DFT results

rSCAN predicts that RhV2 (space group Fd-3m, No. 227) has a cell volume per atom of 13.2 Å^3/atom.
HSE06 predicts that SrMoF6 (space group P312) has a cell volume per atom of 17.3 Å^3/atom.
PBEsol predicts that TlLiNa2I4 (space group Cmmm, No. 65) (-1% isotropic strain within the (010) plane) has a cell volume per atom of 32.5 Å^3/atom.
MACE-MPA-0+D3(BJ) (machine-learned potential) gives Ca2O2BrCl (space group C2/m) a cell volume per atom of 20.6 Å^3/atom.
PBEsol predicts that GaLiCl4 (space group I-4, No. 82) (remark: doubtful: two programs disagree under PBEsol) has a cell volume per atom of 27.1 Å^3/atom.
In experiments on unstrained TaB2 (P6/mmm), the volume is 8.98 Å³/atom (diffraction). r²SCAN predicts that AlB2-type TaB2 (space group P6/mmm) (-2% uniaxial strain along [11-20]) has a cell volume per atom of 9.0 Å^3/atom.
vdW-DF2 gives K2SCl4 (space group I4/mmm, No. 139) a cell volume per atom of 30.0 Å^3/atom.
PBEsol predicts that AlTiHf2C4 (space group Pmmm, No. 47) has a cell volume per atom of 11.2 Å^3/atom.
AM05 gives SnGe2Si6C (space group Cm, No. 8) a cell volume per atom of 19.8 Å^3/atom.
PBEsol predicts that IrRuMoO6 (space group P3m1, No. 156) (+1% isotropic strain within the (0001) plane) has a cell volume per atom of 9.6 Å^3/atom.
PET-OMAD-S (machine-learned potential) gives NbMo2Al9 (space group Fmmm) a cell volume per atom of 15.1 Å^3/atom.
r²SCAN predicts that Li2LaNaCl6 (space group R3, No. 146) has a cell volume per atom of 24.0 Å^3/atom.
PET-OMAD-S (machine-learned potential) gives AlY2LaN (space group P4/mmm, No. 123) a cell volume per atom of 22.8 Å^3/atom.
MACE-MPA-0 (machine-learned potential) predicts that AsInO3 (space group Pna2_1, No. 33) has a cell volume per atom of 13.6 Å^3/atom.
PBEsol gives CdCaBaTe3 (space group Cmcm, No. 63) a cell volume per atom of 33.1 Å^3/atom.
PBEsol predicts that Zn4SSe2Te (space group Pmm2, No. 25) has a cell volume per atom of 22.8 Å^3/atom.